Computed values

[TASK] Ga3Fe (space group P4_2/mnm): calculated largest energy gap near the Fermi level = 0.729 eV, calculated HOMO-LUMO energy gap ΔE_HL = 0.729 eV
[HSE] Ru2CaBaO8 (space group P-1): calculated largest energy gap near the Fermi level = 2.443 eV, calculated HOMO-LUMO energy gap ΔE_HL = 2.443 eV, highest spin moment of any atom = 0.946 μB
[vdW-DF-cx] ordered HfS0.2Se1.8 (space group P3m1), neutral Se antisite on the S site, 60-atom cell: calculated largest energy gap near the Fermi level = 0.479 eV, calculated HOMO-LUMO energy gap ΔE_HL = 0.479 eV
[HSE12s] chalcopyrite ZnGeAs2, Fe incorporated on the Zn sublattice, 1 in 8: calculated largest energy gap near the Fermi level = 1.085 eV, calculated HOMO-LUMO energy gap ΔE_HL = 1.085 eV, total magnetic moment per cell = 4 μB, highest spin moment of any atom = 3.642 μB [lab value: undoped ZnGeAs2 (I-42d): band gap 1.15 eV]
[GGA-PBEsol] Fr2TlTaO4 (space group Imm2), neutral O vacancy (5-fold site), 32-atom cell (remark: doubtful: the cell isn't fully relaxed): calculated largest energy gap near the Fermi level = 1.817 eV, calculated HOMO-LUMO energy gap ΔE_HL = 1.484 eV
[GGA-PBEsol] Al3Sc3YN7 (space group Cm), neutral N vacancy (site 4 of 7), 42-atom cell: calculated largest energy gap near the Fermi level = 0.482 eV, calculated HOMO-LUMO energy gap ΔE_HL = 0.000 eV
[HSE] wolframite-type NbInO4, Gd incorporated on the Nb sublattice, 1 in 4: calculated largest energy gap near the Fermi level = 3.687 eV, calculated HOMO-LUMO energy gap ΔE_HL = 0.233 eV, total magnetic moment per cell = 5 μB, highest spin moment of any atom = 6.811 μB
[DSH] alpha-MoNiO4: calculated largest energy gap near the Fermi level = 5.104 eV, calculated HOMO-LUMO energy gap ΔE_HL = 5.104 eV, highest spin moment of any atom = 1.840 μB [lab value: band gap 2.2 eV, ordered moment 1.62 μB (for Ni, 1.5 K, neutron powder diffraction)]
[GW (G0W0@r2SCAN)] Pb5Mg2S7 (space group C2/m), neutral S self-interstitial, 42-atom cell: calculated largest energy gap near the Fermi level = 0.673 eV, calculated HOMO-LUMO energy gap ΔE_HL = 0.673 eV
[r2SCAN-L] Al3GaIn2N6 (space group R3), neutral N vacancy (site 1 of 4), 48-atom cell: calculated largest energy gap near the Fermi level = 2.099 eV, calculated HOMO-LUMO energy gap ΔE_HL = 0.000 eV
[HSE] Zn2ScSbO6 (space group R3), neutral Zn vacancy (site 2 of 2), 40-atom cell: calculated largest energy gap near the Fermi level = 3.860 eV, calculated HOMO-LUMO energy gap ΔE_HL = 0.185 eV, total magnetic moment per cell = 2 μB, highest spin moment of any atom = 0.264 μB
[vdW-DF2] HgCd2MgTe4 (space group Pm), neutral Te vacancy (next to 1 Cd, 1 Hg and 2 Mg), 32-atom cell: calculated largest energy gap near the Fermi level = 0.874 eV, calculated HOMO-LUMO energy gap ΔE_HL = 0.874 eV
[HSE] Sr2IrNiO6 (space group I4/m), La substituting for Sr, 1 in 8: calculated largest energy gap near the Fermi level = 0.957 eV, calculated HOMO-LUMO energy gap ΔE_HL = 0.000 eV, total magnetic moment per cell = 19 μB, highest spin moment of any atom = 1.776 μB
[HSE] Zn2Cd3S3Te2 (space group I-4m2), neutral Zn vacancy, 30-atom cell: calculated largest energy gap near the Fermi level = 1.414 eV, calculated HOMO-LUMO energy gap ΔE_HL = 0.000 eV
[r2SCAN+rVV10+SOC] Si3CGe2 (space group C222_1), neutral C antisite on the Si site (next to 1 C), 24-atom cell: calculated largest energy gap near the Fermi level = 0.446 eV, calculated HOMO-LUMO energy gap ΔE_HL = 0.446 eV
[optB86b-vdW] Ag2SbBS4 (space group Pmn2_1), neutral S antisite on the Sb site, 32-atom cell: calculated largest energy gap near the Fermi level = 1.070 eV, calculated HOMO-LUMO energy gap ΔE_HL = 0.000 eV